r²SCAN predicts that Ta2Zr3CN4 (space group Amm2) has an electronic density of states near the Fermi level (within about 0.2 eV) of 0.425 states/eV per atom.

GGA-PBEsol predicts that δ-vanadium mononitride (in the unit cell of VO) has an electronic density of states near the Fermi level (within about 0.2 eV) of 0.862 states/eV per atom, an average Fermi velocity of 4.359 10⁵ m/s and a largest local spin magnetic moment μ$_{spin}$ of 0.000 Bohr magnetons.

vdW-DF-C09 gives nickel sulfarsenide (space group #71) an electronic density of states near the Fermi level (within about 0.2 eV) of 0.406 states/eV per atom.

PBE+D3(BJ) predicts that WVS2Se2 (space group P3m1) has an electronic density of states near the Fermi level (within about 0.2 eV) of 0.246 states/eV per atom, a spin polarization P close to the Fermi level of -44.27 % and a largest local spin magnetic moment μ$_{spin}$ of 0.737 Bohr magnetons.

GGA-PBEsol gives cesium trichlorocuprate(II) (space group #194) (P = 1 GPa) an electronic density of states near the Fermi level (within about 0.2 eV) of 1.022 states/eV per atom and a largest local spin magnetic moment μ$_{spin}$ of 0.001 Bohr magnetons. In experiments on CsCuCl3 (hexagonal, P6122) at ambient pressure, the ordered moment is 0.58 μB (for Cu, 4.2 K).

DFT-LDA predicts that WVS3Se (space group P3m1) (+3% uniaxial strain along [11-20]) has an electronic density of states near the Fermi level (within about 0.2 eV) of 0.449 states/eV per atom, a spin polarization P close to the Fermi level of -14.53 % and a largest local spin magnetic moment μ$_{spin}$ of 0.461 Bohr magnetons.

r²SCAN predicts that ZrAl (space group #166) (in the unit cell of TiAl) has an electronic density of states near the Fermi level (within about 0.2 eV) of 0.773 states/eV per atom and an average Fermi velocity of 5.245 10⁵ m/s.

GGA-PBEsol predicts that manganese gallium nitride (space group #221) (+0.5% (001) biaxial strain) has an electronic density of states near the Fermi level (within about 0.2 eV) of 0.721 states/eV per atom, a spin polarization P close to the Fermi level of -30.36 % and a largest local spin magnetic moment μ$_{spin}$ of 0.989 Bohr magnetons. When unstrained Mn3GaN (cubic, Pm-3m) is measured, the ordered moment is 2.34 μB (for Mn, 4.2 K).

DFT-LDA predicts that gold (space group #225) has an electronic density of states near the Fermi level (within about 0.2 eV) of 0.280 states/eV per atom, an average Fermi velocity of 13.47 10⁵ m/s, a Hill shear modulus of 25.18 GPa, a Young's modulus (Voigt–Reuss–Hill average) of 72.44 GPa, a C$_{11}$ of 214.2 GPa and a C$_{12}$ of 186.8 GPa. As measured, it has a shear modulus of 28 GPa (fcc, 293 K), a Young's modulus of 78 GPa (fcc), a C11 of 186 GPa (fcc) and a C12 of 163 GPa (single crystal, 300 K).

r²SCAN gives TaNb$_2$C$_3$ (space group #71) an electronic density of states near the Fermi level (within about 0.2 eV) of 0.323 states/eV per atom.

GGA-PBEsol predicts that CuSnSb$_2$ (space group #160) has an electronic density of states near the Fermi level (within about 0.2 eV) of 0.380 states/eV per atom and an average Fermi velocity of 6.200 10⁵ m/s.

PBE+D3(BJ) gives TiReS3Se (space group P3m1) (on the lattice of WReS3Se) an electronic density of states near the Fermi level (within about 0.2 eV) of 0.637 states/eV per atom, a spin polarization P close to the Fermi level of 24.57 % and a largest local spin magnetic moment μ$_{spin}$ of 0.424 Bohr magnetons.

GGA-PBE predicts that Au$_3$Cu$_3$Bi$_2$ (space group #38) (in the unit cell of Au$_3$Cu$_3$Sn$_2$) has an electronic density of states near the Fermi level (within about 0.2 eV) of 0.304 states/eV per atom.

PW91 predicts that trigonal BaSi2 (space group P-3m1) has an electronic density of states near the Fermi level (within about 0.2 eV) of 0.294 states/eV per atom and an average Fermi velocity of 5.450 10⁵ m/s.

GGA-PBEsol gives Co$_3$Ag$_3$Sn$_2$ (space group #25) an electronic density of states near the Fermi level (within about 0.2 eV) of 1.152 states/eV per atom, a spin polarization P close to the Fermi level of -64.83 % and a largest local spin magnetic moment μ$_{spin}$ of 1.389 Bohr magnetons.

GGA-PBEsol predicts that Mg3SbAs (space group Cmme) (at 1.5 GPa) has an electronic density of states near the Fermi level (within about 0.2 eV) of 0.097 states/eV per atom.

WC gives O3-sodium titanium disulfide (space group #166) an electronic density of states near the Fermi level (within about 0.2 eV) of 0.593 states/eV per atom, an average Fermi velocity of 2.752 10⁵ m/s, a spin polarization P close to the Fermi level of 25.07 % and a largest local spin magnetic moment μ$_{spin}$ of 0.354 Bohr magnetons.

GGA-PBEsol predicts that rhombohedral Sb (space group R-3m) (+2% biaxial strain in the (0001) plane, other dimensions held) (remark: doubtful) has an electronic density of states near the Fermi level (within about 0.2 eV) of 0.077 states/eV per atom.

LDA (VWN) gives EuCd$_2$Ag$_3$ (space group #65) (in the unit cell of EuAg$_3$Au$_2$) (remark: doubtful) an electronic density of states near the Fermi level (within about 0.2 eV) of 0.805 states/eV per atom and a spin polarization P close to the Fermi level of 45.12 %.

GGA-PBE gives Mo5Ag (space group P2/m) (-1% uniaxial strain along [001]) an electronic density of states near the Fermi level (within about 0.2 eV) of 0.635 states/eV per atom, a strain energy per atom of 0.830 meV atom⁻¹ and a uniaxial tensile stress (negative in compression) of -1.591 GPa.

GGA-PBE predicts that TiNiSi$_4$ (space group #166) (-1% strain applied along the [11$\bar{2}$0] axis) has an electronic density of states near the Fermi level (within about 0.2 eV) of 0.341 states/eV per atom.

WC gives IrPt (space group #166) (+3% (10$\bar{1}$0) biaxial strain) an electronic density of states near the Fermi level (within about 0.2 eV) of 1.460 states/eV per atom and an average Fermi velocity of 4.425 10⁵ m/s.

LAK gives vanadium dioxide (space group #225) (P = 6 GPa) an electronic density of states near the Fermi level (within about 0.2 eV) of 0.611 states/eV per atom, an average Fermi velocity of 1.473 10⁵ m/s, a spin polarization P close to the Fermi level of 100 % and a largest local spin magnetic moment μ$_{spin}$ of 1.188 Bohr magnetons.

r²SCAN predicts that CaF2-type nickel disilicide has an electronic density of states near the Fermi level (within about 0.2 eV) of 0.272 states/eV per atom and an average Fermi velocity of 6.766 10⁵ m/s.